Simulation summary

Calculations on tetragonal Zn5Ca2Si3 [P-4m2, No. 115] with r²SCAN yield a mean atomic volume of 18.2 A^3/atom.
Calculations on CaPd2Zn4 [P42/mnm] with r²SCAN yield a mean atomic volume of 16.8 A^3/atom.
Calculations on monoclinic LaBaCl5 [C2/c, No. 15] with r²SCAN+rVV10 yield a mean atomic volume of 27.1 A^3/atom.
With r²SCAN+U, we obtain for tetragonal HfPaFe2O8 [I-4m2, No. 119] a mean atomic volume of 12.7 A^3/atom.
Calculations on NdPmO2S [P3m1] with r²SCAN yield a mean atomic volume of 18.4 A^3/atom.
Calculations on BaPdGa2Ge [I4mm] with r²SCAN yield a mean atomic volume of 21.8 A^3/atom.
Calculations on triclinic C20H24N2O6S2 [P-1, No. 2] with r²SCAN+rVV10 yield a mean atomic volume of 9.0 A^3/atom.
With r²SCAN+rVV10, we obtain for monoclinic PdMnTe3 [Pm, No. 6] a mean atomic volume of 25.5 A^3/atom.
With r²SCAN+rVV10, we obtain for orthorhombic C2H4Cl2 [Pnma, No. 62] a mean atomic volume of 12.4 A^3/atom. In the lab, it shows a volume of 13.24 Å³/atom (100 K, diffraction).
Calculations on cubic IrNaFr2F6 [Fm-3m, No. 225] with r²SCAN yield a mean atomic volume of 17.5 A^3/atom.
Calculations on Mo5GeB2 [I4/mcm] with r²SCAN yield a mean atomic volume of 12.8 A^3/atom.
Calculations on MgCu2Zn [Fm-3m] with r²SCAN yield a mean atomic volume of 13.5 A^3/atom.
With r²SCAN, we obtain for tetragonal InRu2Y3 [P4/mmm, No. 123] a mean atomic volume of 21.9 A^3/atom.
Calculations on rhombohedral InAcTe2 [R-3m, No. 166] with r²SCAN+rVV10 yield a mean atomic volume of 39.1 A^3/atom.
With r²SCAN, we obtain for orthorhombic BeCeH5 [Imm2, No. 44] a mean atomic volume of 8.2 A^3/atom.
With r²SCAN, we obtain for tetragonal NbNa2PN4 [I-4, No. 82] a mean atomic volume of 13.5 A^3/atom.